Hg4SnSe2Te3 (Imm2) was studied in DFT (PBEsol), where its heat of formation equals -0.16 eV per atom. Within HSE06 hybrid DFT, intermetallic FeIr2Zn (R-3m) (↑↑↓↓) (remark: doubtful) is found to have a density of states within about 0.4 eV of the Fermi energy of 0.381 states/eV per atom and an energy relative to the FM-initialized state of 104.6 meV per Fe atom. Within HSEsol, Ca2Ir3Sn (R-3m) is found to have a density of states within about 0.2 eV of the Fermi energy of 0.494 states/eV per atom. Within SOGGA, AuPAs (P213) is found to have a density of states within about 0.4 eV of the Fermi energy of 0.421 states/eV per atom. Within DFT (PBEsol), CdSr2RhO5 (Immm) is found to have a density of states within about 0.2 eV of the Fermi energy of 0.317 states/eV per atom. ordered GaSb0.25P0.75 (P63mc) was studied in GFN1-xTB (tight binding), where its C44 equals 27.72 GPa, its VRH Poisson's ratio equals 0.283, its empirical Vickers hardness estimate equals 5.091 GPa, its longitudinal wave speed cL in a polycrystal equals 5.093 km/s, its isotropic aggregate VS equals 2.802 km/s and its Debye temperature ΘD from the average sound velocity equals 323.0 K. In the lab, unstrained SrO (Fm-3m) shows a volume of 17.19 Å³/atom (298 K, diffraction). Within PET-OMAD-S (machine-learned potential), rock-salt SrO (Fm-3m) (+3% biaxial strain in the (110) plane) is found to have a volume of 17.5 Å³ per atom. intermetallic Ni4AuAgIn6 (P2/m) was studied in DFT (PBEsol), where its volume equals 18.5 Å³ per atom.